At the r2SCAN meta-GGA level, LaIr3 (R-3m) (+1% uniaxial strain along [1-100]) (remark: doubtful: the cells may differ in a second way, such as a distortion that only some of them made, so their differences needn't come from the stated change) shows a DOS near EF (about ±0.4 eV) of 0.819 states/eV per atom, an E_strain of -0.206 meV atom⁻¹ and a uniaxial stress (+ tensile, − compressive) of 1.073 GPa.

According to GGA-PBEsol, TiNbRu2 (Fm-3m, cubic) has a ⟨vF⟩ of 3.422 10⁵ m/s.

According to DFT-LDA, ordered MgGe0.5Si0.5O3 (R3, rhombohedral) has a directional harmonic mean hole mass ⟨1/mh*⟩⁻¹ of 2.124 mₑ.

At the GGA-PBEsol level, HoIr2Sn2 (I4/mmm, tetragonal) (fixed HoFe2Sn2 cell) shows a DOS near EF (about ±0.2 eV) of 1.189 states/eV per atom, a spin polarisation of the electronic states near the Fermi level of -58.95 % and a highest spin moment of any atom of 3.476 μB.

According to GGA-PBEsol, MnPtAgPb (F-43m) has a magnetic moment per atom of 1.07 μB/atom.

According to MACE-MPA-0 (machine-learned potential), 21R-SiC (R3m, rhombohedral) (uniaxial [1-100] strain of -3%) has an E_strain of 12.16 meV atom⁻¹ and a uniaxial stress (+ tensile, − compressive) of -12.33 GPa.

According to PW91, RuCoPt2Si8 (P4mm, tetragonal) has a DOS near EF (about ±0.4 eV) of 0.293 states/eV per atom.

According to PBE+D3(BJ), NbCl4 (C2/m, monoclinic) (at 0.5 GPa) has a lattice constant a of 11.58 Å, a unit-cell parameter b of 6.776 Å, a c lattice constant of 8.108 Å, a volumetric mass density of 3.292 g/cm3, a mean nearest-neighbour distance of 2.374 Å and a d_min(Cl–first shell) of 2.306 Å. When NbCl4 (C2/m) is measured, b = 6.823 Å (X-ray diffraction, on the paper's own axes). When NbCl4 (monoclinic, C2/m) at ambient pressure is measured, the density is 3.2 g/cm³ (298 K).

At the GW (G₀W₀@PBE) level, WO3 (P4/nmm) (+3% uniaxial strain along [110]) shows a calculated direct gap Eg,dir of 0.833 eV. Experimentally, unstrained WO3 (P21/c) has a smallest direct gap of 3.5 eV (direct optical gap, photoelectrochemical).

According to SevenNet-l3i5 (machine-learned potential), Au2BC2 (I4/mmm, tetragonal) has a volume per atom of 14.1 Å³ per atom.

At the r2SCAN meta-GGA level, LiAgGa2 (Fm-3m, cubic) (remark: doubtful) shows a ⟨vF⟩ of 12.13 10⁵ m/s.

According to PET-OMat-S (machine-learned potential), HfVO4 (Pc, monoclinic) (remark: without LO-TO splitting) has a highest Γ-point phonon frequency of 726 cm⁻¹.